formula; space group; case; method; remark; result; observed
PdAl; P213; shear strain of +0.75% between the [110] and [001] directions; DFT-HSE06; -; "N(E) within ~0.2 eV of EF 0.209 states/eV per atom; E_strain 0.204 meV per atom; shear stress 0.589 GPa"; -
MgCu4Sn; F-43m; (001) in-plane biaxial strain of -2%; DFT-r2SCAN; -; "N(E) within ~0.2 eV of EF 0.142 states/eV per atom; E_strain 8.133 meV per atom; ⟨σ∥⟩ (tension positive) -4.684 GPa"; -
HfVPd2Si4; P4/mmm; -; N12; -; "N(E) within ~0.2 eV of EF 0.550 states/eV per atom; shear modulus (VRH average) 26.17 GPa; Young's modulus (Voigt–Reuss–Hill average) 75.06 GPa; C11 212.9 GPa; C12 176.6 GPa; C13 175.6 GPa"; -
ZrNbRe2; P4/mmm; -; HSEsol; -; "N(E) within ~0.2 eV of EF 0.471 states/eV per atom; Fermi-surface average of vF 6.334 10⁵ m/s"; -
ordered Hf0.5Ti0.5IrAuGa; P-4m2; -; r2SCAN+SOC; -; N(E) within ~0.2 eV of EF 0.452 states/eV per atom; -
Zn3Ir; I4/mmm; -; TM; -; "N(E) within ~0.2 eV of EF 0.316 states/eV per atom; Fermi-surface average of vF 6.601 10⁵ m/s"; -
Mo6CuAl; Pm-3; -; DFT-PBEsol; doubtful; N(E) within ~0.2 eV of EF 0.610 states/eV per atom; -
rock-salt TiN; Fm-3m; +1% biaxial strain in the (001) plane; DFT (LDA); -; "N(E) within ~0.2 eV of EF 0.402 states/eV per atom; Fermi-surface average of vF 7.267 10⁵ m/s; free-carrier plasma energy averaged over all directions 7.878 eV; intraband plasma frequency ωp (E ∥ ab) 7.826 eV; ħω_p,c 7.979 eV; orientation-averaged ρλ product 5.962 10⁻¹⁶ Ω m²"; unstrained TiN (Fm-3m): plasma energy 7 eV
AlWCN; P3m1; -; MS2; -; "N(E) within ~0.2 eV of EF 0.239 states/eV per atom; Fermi-surface average of vF 4.004 10⁵ m/s"; -
SnSi3Ge4; R3m; -; DFT (LDA); -; N(E) within ~0.2 eV of EF 0.048 states/eV per atom; -
TiNi2Si2; I4/mmm; -; BLYP; -; N(E) within ~0.2 eV of EF 0.812 states/eV per atom; -
Zr4N3; I4/mmm; -; OFR2; -; N(E) within ~0.2 eV of EF 0.494 states/eV per atom; -
Cd4LaY; F-43m; in the Mg4LaY lattice; WC; -; N(E) within ~0.2 eV of EF 0.935 states/eV per atom; -
IrPdNi2Ge2; P4mm; -; DFT-r2SCAN; -; "N(E) within ~0.2 eV of EF 0.403 states/eV per atom; free-carrier plasma energy averaged over all directions 3.560 eV; intraband plasma frequency ωp (E ∥ ab) 3.727 eV; ħω_p,c 3.202 eV; orientation-averaged ρλ product 17.08 10⁻¹⁶ Ω m²; resistivity–mean free path product in the basal plane 16.02 10⁻¹⁶ Ω m²"; -
W3Hg; Pm-3n; in the Ta3Hg lattice; DFT-r2SCAN; -; N(E) within ~0.2 eV of EF 0.383 states/eV per atom; -
HfMoS3Te; P3m1; -; optB86b-vdW; -; N(E) within ~0.2 eV of EF 0.212 states/eV per atom; -
TaNbFe; Imma; -; HISS; -; N(E) within ~0.2 eV of EF 0.440 states/eV per atom; -
SrNiZnAl2; I4mm; in the SrPtZnAl2 lattice; DFT-r2SCAN; -; N(E) within ~0.2 eV of EF 0.592 states/eV per atom; -
Mo2PtB2; Immm; -; DFT-PBEsol; -; "N(E) within ~0.2 eV of EF 0.424 states/eV per atom; shear modulus (VRH average) 122.7 GPa; Young's modulus (Voigt–Reuss–Hill average) 325.2 GPa; free-carrier plasma energy averaged over all directions 4.153 eV; orientation-averaged ρλ product 12.43 10⁻¹⁶ Ω m²; Poisson's ratio (Voigt–Reuss–Hill average) 0.325"; -
TiIrCoAl; F-43m; at 12 GPa; r2SCAN+rVV10; -; "N(E) within ~0.2 eV of EF 0.260 states/eV per atom; Fermi-surface average of vF 4.633 10⁵ m/s; near-EF spin polarization 99.99 %; largest single-site spin moment (m_max) 1.205 Bohr magnetons"; -
ordered Ba0.5Sr0.5NbO3; Fm-3m; P = 7.5 GPa; DFT-PBEsol; -; N(E) within ~0.2 eV of EF 0.224 states/eV per atom; -
TiSi (titanium monosilicide); P4/mmm; in the TiAl lattice; DFT-PBEsol; doubtful; N(E) within ~0.2 eV of EF 0.563 states/eV per atom; -
TiMo3CN3; Pm-3m; in the TiNb3CN3 lattice; HSEsol; -; N(E) within ~0.2 eV of EF 0.490 states/eV per atom; -
VPd2Pt; P4/mmm; -; HISS; -; "N(E) within ~0.2 eV of EF 0.392 states/eV per atom; near-EF spin polarization 12.70 %; shear modulus (VRH average) 80.22 GPa; Young's modulus (Voigt–Reuss–Hill average) 211.3 GPa; C11 254.1 GPa; C12 169.7 GPa"; -
HfAuAl; P63/mmc; in the NbAuAl lattice; DFT (LDA); -; N(E) within ~0.2 eV of EF 0.736 states/eV per atom; -
BaCu2AsP; I4mm; -; DFT (LDA); -; N(E) within ~0.2 eV of EF 0.466 states/eV per atom; -
SrMnGe; P4/nmm; -; DFT-PBEsol; doubtful: the run may have ended in a false, metastable or unconverged electronic or spin state; "N(E) within ~0.2 eV of EF 0.676 states/eV per atom; near-EF spin polarization -30.68 %; largest single-site spin moment (m_max) 2.282 Bohr magnetons"; ordered moment 3.29 μB (for Mn, at a low temperature, by neutron diffraction)
MoIr5; Cmmm; -; GAM; -; "N(E) within ~0.2 eV of EF 0.782 states/eV per atom; shear modulus (VRH average) 226.1 GPa; Young's modulus (Voigt–Reuss–Hill average) 546.3 GPa; Poisson's ratio (Voigt–Reuss–Hill average) 0.208; speed of sound (longitudinal, polycrystalline) 5.510 km s⁻¹; polycrystalline transverse sound velocity 3.345 km s⁻¹"; -
TiNiCuAl; F-43m; -; DFT (LDA); -; "N(E) within ~0.2 eV of EF 0.518 states/eV per atom; Fermi-surface average of vF 3.148 10⁵ m/s"; -
TiCoNiGa; I-4m2; P = 4 GPa; PBEsol+SOC; -; N(E) within ~0.2 eV of EF 0.689 states/eV per atom; -
Mg3Zn2Sn; P4/mmm; -; r2SCAN+SOC; -; N(E) within ~0.2 eV of EF 0.358 states/eV per atom; -
L12 tantalum trialuminide; -; -; WC; -; "N(E) within ~0.2 eV of EF 0.551 states/eV per atom; Fermi-surface average of vF 5.685 10⁵ m/s"; -